{"compound": "BiCuSeO", "space_group": "P4/nmm, No. 129", "system": "(1 0 0) facet, 3.9 Å film", "method": "PBEsol", "surface energy σ [J m-2]": 0.48}
{"compound": "CuCl", "system": "slab cut parallel to the (110) plane, about 9 Å thick, with Br for the outermost Cl", "method": "PBE+D3(BJ)", "electron affinity [eV]": 3.97}
{"compound": "BiSb₃Se₃Te₃", "space_group": "Cm, No. 8", "method": "r²SCAN", "remark": "doubtful: it includes the strain energy of another functional's geometry", "enthalpy of formation [eV/atom]": -0.20}
{"compound": "CoAg", "system": "(11-20) film, about 8 Å thick ({110} on the underlying cubic axes), with Pd for the outermost Ag", "method": "PBE", "work function [eV]": 4.43}
{"compound": "AlAs", "system": "(1 1 0) facet, 4.0 Å film", "method": "HSE06", "calculated bandgap energy [eV]": 2.62, "experiment": "bulk AlAs (cubic, F-43m): band gap = 2.16 eV (indirect)"}
{"compound": "layered hexagonal AlN", "space_group": "P6₃/mmc, No. 194", "system": "substitutional Ga impurity at the Al site, 1 in 16", "method": "HSE06@PBE", "calculated largest energy gap near the Fermi level [eV]": 4.423, "calculated HOMO-LUMO energy gap ΔEHL [eV]": 4.423, "experiment": "undoped AlN (P63mc): band gap = 6.1 eV (direct)"}
{"compound": "InGa₂PSb₂", "space_group": "Imm2, No. 44", "system": "(0 1 0) facet, 8.6 Å film", "method": "PBEsol", "VBM depth below vacuum [eV]": 4.43}
{"compound": "LaPd₂Ge₂", "space_group": "I4/mmm, No. 139", "method": "PET-OMAD-S (machine-learned potential)", "volume [A^3/atom]": 18.9}
{"compound": "ZnSe", "system": "(1 1 0) facet, 11.8 Å film", "method": "HSE06", "VBM depth below vacuum [eV]": 6.24, "experiment": "ionisation energy = 6.82 eV ((110) face)"}
{"compound": "Ga5P4Sb", "space_group": "Imm2", "method": "PBE", "bulk modulus [GPa]": 68}
{"compound": "ReMoO₆", "space_group": "P4mm, No. 99", "method": "PBE", "unit cell dimension a [Å]": 5.343, "unit-cell edge length c [Å]": 3.858}
{"compound": "ZnSn₂O₅", "space_group": "Cmcm, No. 63", "system": "(0 0 1) facet, 10.4 Å film", "method": "PBE", "surface energy σ [J m-2]": 1.46}
{"compound": "HfZrTiN₃", "space_group": "Imm2, No. 44", "system": "(0 1 0) facet, 6.7 Å film", "method": "LDA", "work function [eV]": 2.72}
{"compound": "Y₄AgHg₂In", "space_group": "R3̄m, No. 166", "system": "(112̄0) facet, 7.8 Å film", "method": "PBEsol", "density of states N(E) averaged over approximately EF ± 0.2 eV [states/eV per atom]": 1.056}
{"compound": "wurtzite InP", "system": "(112̄0) facet, 4.2 Å film", "method": "HSE06@PBE", "VBM depth below vacuum [eV]": 6.01, "experiment": "InP (phase not stated): ionisation energy = 5.69 eV (photothreshold)"}
{"compound": "Cu2Sb-type MnAlGe", "system": "(0 0 1) facet, 17.5 Å film", "method": "PBE", "work function [eV]": 4.45}
{"compound": "rhombohedral perovskite LaAlO₃", "method": "PBEsol+D3(BJ)", "calculated largest energy gap near the Fermi level [eV]": 3.777, "calculated HOMO-LUMO energy gap ΔEHL [eV]": 3.777, "experiment": "band gap = 5.6 eV (single crystal, optical measurement)"}
{"compound": "Ti₄CN₃", "space_group": "Cmmm, No. 65", "system": "neutral antisite C on the N sublattice (site 1 of 2), 32-atom cell, from the pure elements", "method": "PET-OMAD-S (machine-learned potential)", "formation enthalpy [eV]": 1.96}
{"compound": "CoPd₂Ni₂", "space_group": "I4mm, No. 107", "system": "(1 1 0) facet, 7.4 Å film", "method": "PBEsol", "density of states N(E) averaged over approximately EF ± 0.2 eV [states/eV per atom]": 1.453, "DOS spin polarization near EF [%]": -78.32, "max. atomic spin moment ms [μ_B]": 2.028}
{"compound": "ordered Mg₀.₅Cd₀.₅Cl₂", "space_group": "C2/m, No. 12", "system": "isolated sheet, 1 layer", "method": "PBE+D3", "calculated bandgap energy [eV]": 4.24}
{"compound": "Sn3GeO8", "space_group": "Pmmm", "system": "Sb substituting for Sn (site 2 of 3), 1 in 6", "method": "PBE", "unit cell dimension a [Å]": 3.194, "b lattice parameter [Å]": 6.712, "unit-cell edge length c [Å]": 6.792, "mean dopant-site bond length (CN = 6) [Å]": 2.020, "volumetric strain based on volume per atom [%]": 1.695}
{"compound": "CsGaS₂-mC16", "system": "neutral Cs monovacancy, 32-atom cell", "method": "r²SCAN", "avg. 1NN radial relaxation around the defect (+ outward, − inward) [Å]": 0.017, "largest host-atom relaxation distance [Å]": 0.307}
{"compound": "HfZr₂TiO₈", "space_group": "I4̄, No. 82", "system": "neutral Ti monovacancy, 48-atom cell, from the pure elements", "method": "LDA", "formation enthalpy [eV]": 16.21}
{"compound": "1T-PtSe2", "space_group": "P-3m1", "system": "sheet, 1 layer", "method": "LDA", "calculated min. direct gap [eV]": 1.473}